Compound, Symmetry, System, Theory, Remark, Result, observed
WMoCuAl5, P4/mmm, "germanium atom occupying an aluminum lattice site (next to 6 Al, 2 Cu, 2 Mo and 2 W), 20% Ge substitution", PBE, doubtful, average DOS within approximately ±0.4 eV of the Fermi level 0.388 states/eV per atom, -
Sn2CGe(100) surface, Pmn2_1, 7.8 Å slab, LDA, -, ionization potential 4.66 eV, -
ordered CdS0.5Se0.5(10-10) surface, P6_3mc, 7.3 Å slab, r2SCAN, -, E_vac − E_CBM 4.45 eV, -
LaAlH6(11-20) surface, R-3m, 12.9 Å slab, PBE, -, E_vac − E_CBM 3.08 eV, -
In3Al3P2Sb4, P3m1, -, PBE, doubtful, elastic modulus C44 22.82 GPa; ν_VRH 0.324; empirical-model Hv 2.903 GPa, -
rutile TiO2(101) surface, -, 10.0 Å slab, PET-MAD-S 1.6 (machine-learned potential), -, γ_surf 1.19 J/m2, "TiO2 (rutile, P42/mnm): mean surface energy = 2.2 J/m² (calorimetry)"
Si3CGe2, Cm, "boron atom occupying a carbon lattice site (site 1 of 2), sublattice concentration 1/6", r2SCAN, -, lattice constant a 13.72 angstrom; cell length b 3.567 angstrom; length of lattice vector c 8.692 angstrom; average nearest-neighbor distance at the 4-coordinate dopant site 2.052 angstrom; volume change per atom 0.706 %, -
ordered Sn0.5Ge0.5(10-10) surface, P-3m1, "H-passivated thin film, t = 3.7 Å", rev-vdW-DF2, doubtful: it includes the strain energy of another functional's geometry, surface formation energy with respect to the bulk and H2 molecules 0.406 J/m2, -
HfZrCN, Pmn2_1, -, r2SCAN+D3(BJ), -, average DOS within approximately ±0.2 eV of the Fermi level 0.298 states/eV per atom, -
ordered VSe0.5S0.5(100) surface, Pmmn, 9.6 Å slab, PBEsol, -, average nearest-neighbor distance ⟨dNN⟩ 2.303 angstrom; separation of the film's two opposite outermost atomic planes 8.620 angstrom; separation of the closest pair of atoms 2.178 angstrom, -
Ba2SrTi3O9, Pmm2, "neutral O vacancy (site 1 of 6), 30-atom cell", PBE, "doubtful: the moment doesn't fit the electron count, so bands are partly filled on this k-mesh", computed widest band gap in the vicinity of the Fermi level 1.968 eV; computed energy gap between occupied and unoccupied states 0.000 eV, -
ordered In0.5Al0.5N, I-42d, "mercury atom occupying an aluminum lattice site, sublattice concentration 1/10", MACE-MPA-0+D3(BJ) (machine-learned potential), -, substitution energy E_sub 6.49 eV, -
SnCu, -, "(10-10) film, about 11 Å thick, with Ti for the outermost Sn", RPBE, doubtful, average DOS within approximately ±0.2 eV of the Fermi level 0.435 states/eV per atom, -
Ba2TiSnO6, Fm-3m, -, LDA, -, ρ_calc 6.842 g/cc; average nearest-neighbor distance ⟨dNN⟩ 2.148 angstrom; lattice constant a 8.049 angstrom; Ti–neighbour distance averaged over the 6 closest atoms 1.960 angstrom; Sn–neighbour distance averaged over the 6 closest atoms 2.065 angstrom, -
ordered Sc0.25In0.375Al0.375N, Cmm2, -, HSE06, -, computed widest band gap in the vicinity of the Fermi level 2.642 eV; computed energy gap between occupied and unoccupied states 2.642 eV, -
θ-Al2O3, C2/m, "(110) surface, 5.7 Å film", PBEsol, -, ionization potential 7.30 eV, -
D023 ZrAl3, I4/mmm, -, PBEsol, -, formation energy from the elements -0.51 eV/atom, formation enthalpy = -196 kJ/mol (Knudsen effusion)
Mg3La3TlGa2, P3, "neutral gallium antisite on the magnesium site, supercell size: 27 atoms, reference: pure elements", PBE, -, formation energy E_f -0.06 eV, -
SbOBr, P4/nmm, -, PBE+D3(BJ), -, atomic volume 19.8 Å³ per atom, -
Ge2Al2S5, P-3m1, -, MS2, doubtful, average DOS within approximately ±0.2 eV of the Fermi level 0.024 states/eV per atom, -
ordered Zr0.5Ti0.5S2(010) surface, P2_1/m, 3.7 Å slab, PBE, -, E_vac − E_CBM 4.94 eV, -
ZrGeO4, I4_1/a, "neutral germanium vacancy, cell size N_atoms = 24", PBEsol, -, average outward breathing displacement of the defect's nearest neighbours 0.175 angstrom; largest atomic shift in the host crystal 0.191 angstrom, -
In3AlAs3Bi, Amm2, "selenium atom occupying a bismuth lattice site, sublattice concentration 1/4", r2SCAN, -, lattice constant a 4.328 angstrom; cell length b 8.696 angstrom; length of lattice vector c 12.30 angstrom; average nearest-neighbor distance at the 4-coordinate dopant site 2.702 angstrom; volume change per atom -1.123 %, -
AgCuGa2O4, P-6m2, "neutral gallium vacancy, cell size N_atoms = 32", PBEsol, -, computed widest band gap in the vicinity of the Fermi level 0.928 eV; computed energy gap between occupied and unoccupied states 0.000 eV, -
ordered Mg0.2Zn0.8O, R3m, "neutral zinc vacancy (site 1 of 4), cell size N_atoms = 30", SCAN, -, net spin magnetic moment per cell 1.966 μ_B; highest spin moment of any atom 0.251 μ_B, -
C49 TiSi2, Cmcm, "(001) surface, 3.6 Å film", rVV10, doubtful: it includes the strain energy of another functional's geometry, γ_surf 1.73 J/m2, -
NbMo3S5Se3, P3m1, "neutral Se vacancy (site 1 of 3), 36-atom cell, from the pure elements", LDA, doubtful: it includes the strain energy of another functional's geometry, formation energy E_f 3.04 eV, -
AlBSb2, R3m, "Hg substituting for Al, 1 in 7", PBEsol, -, average DOS within approximately ±0.4 eV of the Fermi level 0.162 states/eV per atom, -
Heusler MnCo2Si, Fm-3m, -, r2SCAN+rVV10, -, magnetic moment 1.25 μB/atom, "saturation moment per atom = 1.242 μB (L2_1 Heusler, 5 K, SQUID magnetometry)"
InSb3Se3Te3, Cm, -, r2SCAN+D4, doubtful: it includes the strain energy of another functional's geometry, formation energy from the elements -0.25 eV/atom, -
ordered Ta0.5Nb0.5Sb, Imm2, -, PBEsol, -, atomic volume 20.7 Å³ per atom, -
ordered YSc0.5In1.5N3, Pm, -, r2SCAN, -, atomic volume 15.3 Å³ per atom, -